Calculated properties

r2SCAN meta-GGA predicts that KZnSb [P63/mmc] has a total magnetic moment per atom of 0.0 μB/atom.
r2SCAN meta-GGA predicts that RaBa3N [Pmma] (no spin) has a ρ_calc of 4.06 g/cm3, a cohesive energy of 2.78 eV atom⁻¹ and a density of states at the Fermi energy of 0.961 per eV per atom.
r2SCAN+rVV10 gives BiHgI5 [#85] a ρ_calc of 5.95 g/cm3 and a cohesive energy of 1.89 eV atom⁻¹.
r2SCAN meta-GGA gives D019 MoCo3 a total magnetic moment per atom of 0.0 μB/atom.
r2SCAN meta-GGA gives SrMgAu [#62] a mean atomic volume of 26 Å³ per atom.
r2SCAN+rVV10 predicts that MgAl2As2Se2S2 [P-3m1] (temperature: 300) has a c-axis lattice thermal conductivity at 300 K from the Boltzmann transport equation with r2SCAN of 0.82 W/(m K).
r2SCAN meta-GGA predicts that NaI [#194] has a high-frequency dielectric constant ε_∞ (r2SCAN) of 3.21. Measurements on NaI (Fm-3m) find an electronic permittivity of 3.01 (290 K).
r2SCAN meta-GGA predicts that Cs2Pb2O3 [I213] (window: 120 400) has a wavenumber of the most intense Raman band in the 120–400 cm⁻¹ region of 127 cm-1, an absolute Raman efficiency of the dominant line in the 120–400 cm⁻¹ window of 552.2 10⁻⁹ per cm and steradian, a total Raman scattering efficiency in the 120–400 cm⁻¹ range (excluding LO modes) of 1142.9 10⁻⁹ per cm and steradian, a peak area of the strongest Raman mode in the 120–400 cm⁻¹ region normalized to the area of the entire spectrum of 44 % and a frequency of the highest optical mode at q = 0 neglecting LO–TO splitting of 588 cm-1.
GGA-PBEsol gives LiScRuSn [F-43m] an ω_log of 16.5 meV, a defect-free London length λ_L of 53 nm, an intrinsic coherence length ξ_0 of 328 nm, a superconducting gap variation over the Fermi surface of 25 % and an electron–phonon coupling constant times mean square phonon energy of 207 meV².
r2SCAN+rVV10 gives antiperovskite Nd3PbN a mean atomic volume of 25 Å³ per atom.
HSE06 hybrid DFT gives ordered InI0.5Br0.5 [#59] a calculated E_g^dir of 1.60 eV.
r2SCAN meta-GGA gives Ti2Ga [P63/mmc] a charge-current spin polarization P_j (majority spin positive) of -16 %.
r2SCAN, fully quasi-harmonic predicts that BaSiF6 [#166] has a mean linear thermal expansion coefficient at 300 K within the full quasi-harmonic approximation (r2SCAN) of 22.1 ×10⁻⁶ K⁻¹.
GGA-PBEsol gives CaBiTe2 [#123] an ω_log of 6.1 meV, a defect-free London length λ_L of 39 nm, an intrinsic coherence length ξ_0 of 370 nm, a superconducting gap variation over the Fermi surface of 122 % and an electron–phonon coupling constant times mean square phonon energy of 51 meV².
GGA-PBE gives Na2CdPb [F-43m] a total magnetic moment per atom of 0.0 μB/atom.
r2SCAN meta-GGA gives KIO3 [#146] a ρ_calc of 4.00 g/cm3, a decomposition energy (negative if stable) of -95 meV/atom and a cohesive energy of 3.12 eV atom⁻¹. Experiment gives KIO3 (P1) a density of 3.979 g/cm³.
r2SCAN, for the best-conducting or the mean polarisation gives C15 Laves phase BaPt2 an E_pl of the lowest plasmon mode (best-conducting or average polarization) of 11.67 eV.
HSE06 hybrid DFT gives BaCdGeS4 [#82] a calculated band gap of 3.1 eV. As measured, BaCdGeS4 (orthorhombic, Fdd2) has a band gap of 2.58 eV.
r2SCAN meta-GGA gives KFePdO4 [P2/m] an electron effective mass for density of states calculations of 4.191 m₀, a smallest principal value of the conduction-band effective mass tensor of 1.709 m₀, a splitting between the lowest and next conduction bands at the conduction band minimum of 0.62 eV, a DOS effective mass m_d* for holes of 1.67 m₀, a hole effective mass in the lightest direction of 0.757 m₀ and a m_h* along the heaviest direction of 26.897 m₀.
HSE06 hybrid DFT predicts that La4O4Se3 [#38] has a calculated band gap of 2.2 eV. As measured, La4O4Se3 (Amm2) has an optical gap of 1.9 eV (roughly, at an unstated temperature, by diffuse reflectance).
r2SCAN+rVV10 gives LiCuCO3 [#63] a mean atomic volume of 11 Å³ per atom.
Boltzmann equation in r2SCAN gives perovskite LaRhO3 (temperature: 300) a κ_l,avg (300 K, phonon BTE, r2SCAN) of 6.11 W/(m K). In experiments on it, the thermal conductivity is 1.5 W/(m K) (GdFeO3 type, polycrystal, 300 K).
HSE06 hybrid DFT predicts that TaSbBrF7 [#1] has a calculated E_g^dir of 5.03 eV.
r2SCAN+rVV10 gives NaTlBi2S4 [#10] a mean atomic volume of 25 Å³ per atom.